DFT results

Q: What does r²SCAN give for CaZrF6 [C2/m] (remark: without LO-TO splitting)?
A: The highest phonon wavenumber at q = 0 (without LO–TO splitting) is 629 cm⁻¹.
Experiment gives CaZrF6 (Fm-3m) a highest zone-centre phonon of 637 cm⁻¹ (powder, 295 K, micro-Raman).

Task: estimate the vdW-DF result for TiAgF6 (titanium silver fluoride) [P-1] (remark: without LO-TO splitting).
Answer: highest phonon wavenumber at q = 0 (without LO–TO splitting) 581 cm⁻¹

Task: estimate the GGA-PBEsol result for BaAg2S2 (barium silver sulfide) [I4/mmm].
Answer: mean atomic volume 22 Å³/atom
Measurements on BaAg2S2 (P-3m1) find a volume of 23.97 Å³/atom (diffraction).

Q: What does HSE03 give for MoP [P-6m2] (+1.5% biaxial strain in the (11-20) plane) (remark: without LO-TO splitting)?
A: The highest phonon wavenumber at q = 0 (without LO–TO splitting) is 408 cm⁻¹.
When unstrained MoP (P-6m2) is measured, the highest zone-centre phonon is 409 cm⁻¹ (single crystal, Raman at room temperature).

Q: What does SOGGA give for EuMn2Sb2 (europium manganese antimonide) [P-3m1] (remark: not the ground state)?
A: The magnetic moment is 2.5 μB per atom.

Q: What does HSE give for intermetallic CoPt2Cu [C2/m]?
A: The D(E) averaged from about 0.4 eV below to about 0.4 eV above EF is 0.352 states/eV per atom, the spin polarisation in the vicinity of the Fermi level is -20.71 % and the largest local spin magnetic moment μ_spin is 2.341 Bohr magnetons.

Task: estimate the GGA-PBEsol result for HfTiMoNi [P4mm].
Answer: elastic Debye temperature θD 313.6 K

Task: estimate the optB88-vdW result for Al4GaP3Se3 [Pmm2].
Answer: electron effective mass 0.43 m0

Q: What does HSE give for NaLiSn2F6 (sodium lithium tin fluoride) [R3]?
A: The mean atomic volume is 16 Å³/atom.

Task: estimate the r²SCAN result for AuAlS2 (gold aluminum sulfide) [P2/c].
Answer: electron effective mass 0.29 m0

Q: What does HSE give for CsZnTlF4 (cesium zinc thallium fluoride) [I4mm]?
A: The calculated E_gap is 5.5 eV.

Task: estimate the LDA result for LaTiZnGe2 [I-4m2].
Answer: mean atomic volume 19 Å³/atom

Q: What does GGA-PBEsol give for InScCu2O2Te2 [P4mm]?
A: The D(E) averaged from about 0.2 eV below to about 0.2 eV above EF is 0.243 states/eV per atom.

Task: estimate the r2SCAN+D3(BJ) result for NaInSe2 (sodium indium selenide) [R-3m].
Answer: calculated E_gap 1.5 eV

Task: estimate the HISS result for Sr4GeTeI2 [P2/m] (+3% uniaxial strain along [100]).
Answer: mean atomic volume 40 Å³/atom

Task: estimate the MACE-MPA-0 (machine-learned potential) result for SnGe2Si5 [Pmm2].
Answer: enthalpy of formation 0.1 eV per atom

Q: What does HSE06+D3(BJ) give for ZrTiVS6 (zirconium titanium vanadium sulfide) [P3m1]?
A: The mean atomic volume is 19 Å³/atom.

Task: estimate the r2SCAN+SOC result for Na3Sc2AlSb3H3 [R3] (remark: doubtful).
Answer: electron effective mass 1.47 m0

Q: What does mBEEF give for Hf2Ge (hafnium germanide) [I4/mcm]?
A: The mean atomic volume is 19 Å³/atom.

Task: estimate the HSE result for intermetallic Ag2Cu3 [C2/m].
Answer: calculated E_gap 0.0 eV

Q: What does HSE give for SrPt2Hg3 [P6/mmm] (on the lattice of SrPt2Zn3)?
A: The D(E) averaged from about 0.2 eV below to about 0.2 eV above EF is 0.347 states/eV per atom.

Q: What does BEEF-vdW give for AgInSe (silver indium selenide) [Cmcm]?
A: The mean atomic volume is 28 Å³/atom.

Task: estimate the rVV10 result for TiReSeTe3 [P3m1] (remark: doubtful).
Answer: magnetic moment 0.0 μB per atom

Task: estimate the LDA result for SrCaAuSb (strontium calcium gold antimonide) [F-43m].
Answer: C44 17.37 GPa, isotropic Poisson ratio (VRH) 0.307, polycrystalline longitudinal elastic wave velocity vl 3.431 km s⁻¹, isotropic aggregate VS 1.812 km s⁻¹ and elastic Debye temperature θD 203.2 K

Task: estimate the SevenNet-0 (machine-learned potential) result for intermetallic Pd3In [Pm-3m] (+0.8% uniaxial strain along [110]) (remark: without LO-TO splitting).
Answer: highest phonon wavenumber at q = 0 (without LO–TO splitting) 167 cm⁻¹

Task: estimate the LDA (VWN) result for Ti2GeN [R-3m].
Answer: D(E) averaged from about 0.2 eV below to about 0.2 eV above EF 0.647 states/eV per atom and Fermi-surface average of vF 3.934 10⁵ m/s

Task: estimate the GGA-PBEsol result for NaSr2InI5Br [P1].
Answer: polycrystalline longitudinal elastic wave velocity vl 2.306 km s⁻¹, isotropic aggregate VS 1.011 km s⁻¹ and elastic Debye temperature θD 97.76 K

Task: estimate the r²SCAN result for Cs2RbWF6 (cesium rubidium tungsten fluoride) [Fm-3m].
Answer: mean atomic volume 21 Å³/atom

Task: estimate the r²SCAN result for V3Mo [Fm-3m] (remark: without LO-TO splitting).
Answer: highest phonon wavenumber at q = 0 (without LO–TO splitting) 286 cm⁻¹

Q: What does PET-OMat-S (machine-learned potential) give for Pb2CaSnTe4 (lead calcium tin telluride) [P2/m]?
A: The bulk elastic modulus is 40 GPa.

Q: What does LDA give for SrCaMgPBi [Cmc21]?
A: The enthalpy of formation is -1.0 eV per atom.

Q: What does r²SCAN give for CsLiNiF6 (cesium lithium nickel fluoride) [P312] (on the lattice of CsLiPdF6)?
A: The lowest ω_opt(Γ) (< 0 if imaginary) is 44.66 cm⁻¹.